Within r2SCAN, indium iridium sulfide (InIrS3) (Pna21, #33) is found to have a G-modulus of 63 GPa and a tensile modulus of 162 GPa. CaAgSb (Pnma) was studied in r²SCAN+rVV10, where its cell volume per atom equals 24.6 Å³ per atom. Experiment gives CaAgSb (Pnma) a volume of 24.75 Å³/atom (diffraction). thallium mercury bromide (TlHg5Br11) (C2/m, #12) was studied in r²SCAN+rVV10, where its cell volume per atom equals 31.1 Å³ per atom. lithium calcium hydride (Li2CaH4) (Cmcm, #63) was studied in r2SCAN, where its cell volume per atom equals 10.3 Å³ per atom. Within r2SCAN, hafnium nickel arsenide (Hf6NiAs2) (P-62m, #189) is found to have a formation energy per atom of -0.74 eV atom⁻¹. barium chromium oxide (Ba3CrO5) (P4/mbm, #127) was studied in r²SCAN+U, where its largest local moment equals 1.70 Bohr magnetons, its μ_0M_s equals 0.00 T and its energy gain of the FM state over the most stable alternative spin configuration equals -25 meV per magnetic atom. Within PET-OMat, anharmonic (SCPH), on a structure that the potential relaxed and DFT didn't, the La-Au-Sn compound LaAuSn (P63mc, #186) (temperature: 300) is found to have a static ω_min in the supercell (SCPH, ML potential, T = 300 K) of 23 cm⁻¹, a static frequency of the softest cell-doubling mode at 300 K (SCPH, machine-learned potential) of 24 cm⁻¹, a lattice anharmonicity σ from SCPH calculations at 300 K with a machine-learned force field of 0.23, a vibrational free energy at 300 K from SCPH with a machine-learned potential of -68.6 meV atom⁻¹ and a lowest temperature of dynamical stability from SCPH with an MLIP of 0.0 K. Within r2SCAN, the La-Ac-Al compound LaAc2Al3 (P63/mmc, #194) is found to have a cell volume per atom of 29.9 Å³ per atom. Within r²SCAN+U, lithium nickel iron fluoride (LiNiFeF5) (C2/c, #15) is found to have a largest local moment of 3.44 Bohr magnetons, a μ_0M_s of 0.00 T and an energy gain of the FM state over the most stable alternative spin configuration of -3.8 meV per magnetic atom. Within HSE06, RbUO3Cl (P21/m) (remark: relaxed again to a c axis 13% longer than its try's) is found to have a Heyd–Scuseria–Ernzerhof (HSE06) bulk modulus B of 27 GPa, a modulus of rigidity from HSE06 of 10 GPa and an elastic modulus E at the HSE06 level of 26 GPa. Gd2TeS2 (P-3m1, #164) was studied in r²SCAN+D3, where its cell volume per atom equals 26.8 Å³ per atom. copper oxide (Cu11O6) (C2/m, #12) was studied in r2SCAN, where its cell volume per atom equals 12.9 Å³ per atom.